DFT results

alpha-aluminium hydride by vdW-DF-cx => V/N 8 A^3/atom [lab value: AlH3 (Pnnm): volume = 9.52 Å³/atom (293 K, diffraction)]
CeSn3 in Pm-3m, No. 221 by revPBE+D3 => E_form -0.6 eV per atom [lab value: formation enthalpy = -234.4 kJ/mol (powder, direct calorimetry)]
CeRhIn5 in P4/mmm, No. 123 by DFT (PBEsol) => a 4.628 angstrom, length of lattice vector c 7.431 angstrom [lab value: a = 4.652, c = 7.542 Å (x-ray diffraction)]
Ba9SrTi10O30 in P4, No. 75 by RPBE (remark: of the electrons alone, at long wavelengths) => optical index n 2.32, birefringence 0.235
Na2In2SiS6 in Cc by r2SCANh => a 12.005 angstrom, lattice parameter b 7.895 angstrom, length of lattice vector c 12.297 angstrom, lattice angle β 108.24 °
magnesium silicide in Fm-3m, No. 225 by r2SCAN-L => E_form -0.2 eV per atom [lab value: formation enthalpy = -63.59 kJ/mol, or -0.2197 eV/atom (cubic)]
zero-dimensional perovskite tetracesium lead hexabromide by PBE0 (remark: the highest polar mode's) => ωTO(Γ) 100 1/cm
otavite (cadmium carbonate) in R-3c, No. 167 by PBE+D3 => a 4.989 angstrom, length of lattice vector c 16.325 angstrom [lab value: a = 4.92, c = 16.296 Å (X-ray powder diffraction)]
diantimony pentoxide in C2/c, No. 15 by BLYP => calculated band-gap energy 0.4 eV [lab value: Sb2O5 (phase not stated): band gap = 3.0 eV (anodic passive film on the metal)]
pyrochlore yttrium dititanate by r2SCAN+rVV10 => E_form -3.7 eV per atom [lab value: formation enthalpy = -3870 kJ/mol (powder, 298.15 K, oxide melt solution calorimetry)]
langbeinite-type thallium cadmium sulfate by rVV10 => calculated band-gap energy 4.1 eV
B2 YRh in Pm-3m, No. 221 by r2SCANh => V/N 20 A^3/atom [lab value: volume = 19.77 Å³/atom (diffraction)]